{"formula": "GeSb2STe3", "sg": "R3m", "xc": "LAK", "remark": "doubtful: it includes the strain energy of another functional's geometry", "heat of formation [eV per atom]": 0.0}
{"formula": "In2Al2BP5", "sg": "Cm", "case": "(010) face, thickness t = 5.8 Å", "xc": "DFT-r2SCAN", "⟨dNN⟩ [Å]": 2.220, "separation of the film's two opposite outermost atomic planes [Å]": 4.631, "shortest interatomic contact [Å]": 1.921}
{"formula": "Al5PAs4", "sg": "Imm2", "case": "(100) face, thickness t = 6.0 Å", "xc": "DFT (LDA)", "electron affinity χ [eV]": 5.3}
{"formula": "Ga3In3SeS2Te3", "case": "two-dimensional structure", "xc": "PET-OMAD-S (machine-learned potential)", "remark": "doubtful: the cell and its end members may not have kept one structure", "alloy formation energy referenced to the corresponding InGaSeTe and InGaSTe sheets [meV atom⁻¹]": -2.029}
{"formula": "SnCuO2", "sg": "P4mm", "xc": "rev-vdW-DF2", "heat of formation [eV per atom]": -1.0}
{"formula": "Cd2SSe", "sg": "P3m1", "case": "Mg atom occupying a Cd lattice site (site 3 of 6), on 1 of 18 sublattice sites", "xc": "HSE06@PBE", "computed widest gap in the density of states around EF [eV]": 1.510, "computed HOMO-LUMO energy gap ΔEHL [eV]": 1.510}
{"formula": "trigonal Se", "sg": "P3221", "case": "neutral Cu interstitial defect, simulation box of 27 atoms", "xc": "PBE+D3(BJ)", "largest displacement magnitude among host-lattice atoms [Å]": 0.366}
{"formula": "AgAlSSe", "sg": "Cc", "case": "(010) surface, 4.2 Å film", "xc": "DFT-PBE", "γ_surf [J m-2]": 0.3}
{"formula": "cotunnite-type SrH2", "sg": "Pnma", "case": "(001) face, thickness t = 10.8 Å", "xc": "DFT-r2SCAN", "computed direct band gap [eV]": 3.707}
{"formula": "rock-salt RbF", "sg": "Fm-3m", "xc": "SevenNet-l3i5 (machine-learned potential)", "mean atomic volume [Å^3/atom]": 24, "lab value": "volume = 22.43 Å³/atom (diffraction)"}
{"formula": "SnSi13", "sg": "Cm", "case": "neutral Sn on the Si site (site 4 of 13), Sn-rich environment, 42 atoms per supercell", "xc": "DFT (LDA)", "remark": "doubtful: it includes the strain energy of another functional's geometry", "formation enthalpy [eV]": 0.3}
{"formula": "BiSbSe2Te", "case": "Cl atom occupying a Te lattice site in a sheet, on 1 of 7 sublattice sites", "xc": "SevenNet-l3i5+D3(BJ) (machine-learned potential)", "substitution energy [eV]": -1.2}
{"formula": "InSnPBr", "sg": "R3m", "case": "neutral Sn vacancy, 28-atom cell", "xc": "DFT-PBEsol", "average outward movement of the atoms coordinating the defect site [Å]": 0.225, "largest displacement magnitude among host-lattice atoms [Å]": 0.227}
{"formula": "fcc Cu", "case": "neutral interstitial Cu, 27-atom cell, chemical potentials of the pure elements", "xc": "PET-MAD-S 1.6 (machine-learned potential)", "formation enthalpy [eV]": 4.6}
{"formula": "CoMnNa2As2", "sg": "P-4m2", "xc": "DFT-PBE", "remark": "doubtful", "density of states within about 0.4 eV of the Fermi energy [states/eV per atom]": 0.559, "spin polarisation of the electronic states near the Fermi level [%]": 27.64, "max. atomic spin moment ms [μ_B]": 2.934}
{"formula": "AlGa2In3P6", "sg": "P3m1", "case": "Pb atom occupying a Ga lattice site (site 1 of 2), on 1 of 6 sublattice sites", "xc": "DFT-HSE06", "remark": "doubtful: the moment doesn't fit the electron count, so bands are partly filled on this k-mesh", "computed widest gap in the density of states around EF [eV]": 0.666, "computed HOMO-LUMO energy gap ΔEHL [eV]": 0.000, "net spin magnetisation per cell [μ_B]": 0.500, "max. atomic spin moment ms [μ_B]": 0.055}
{"formula": "C15 Cu2Mg", "case": "neutral Mg vacancy defect, simulation box of 24 atoms", "xc": "DFT-r2SCAN", "density of states within about 0.4 eV of the Fermi energy [states/eV per atom]": 0.344}
{"formula": "AlB2-type Al2Th", "case": "(11-20) face, thickness t = 4.4 Å", "xc": "DFT-r2SCAN", "WF [eV]": 4.0}
{"formula": "GeSiC", "sg": "P3m1", "case": "(11-20) face, thickness t = 5.0 Å", "xc": "DFT-PBE", "WF [eV]": 4.6}
{"formula": "rutile GeO2", "sg": "P42/mnm", "case": "(100) surface, 13.3 Å film", "xc": "PBE+D3(BJ)", "electron affinity χ [eV]": 6.3}
{"formula": "Cs3HF2", "sg": "Immm", "case": "(001) face, thickness t = 12.8 Å", "xc": "DFT-PBEsol", "γ_surf [J m-2]": 0.3}
{"formula": "Sc2Ga4InYN8", "sg": "I-4m2", "xc": "DFT-PBEsol", "mean atomic volume [Å^3/atom]": 13}
{"formula": "HfVO4", "sg": "Cmmm", "case": "(100) surface, 13.1 Å film", "xc": "DFT-PBEsol", "γ_surf [J m-2]": 0.6}
{"formula": "CuCaP", "sg": "P63/mmc", "case": "(11-20) face, thickness t = 8.0 Å", "xc": "DFT (LDA)", "computed direct band gap [eV]": 0.689}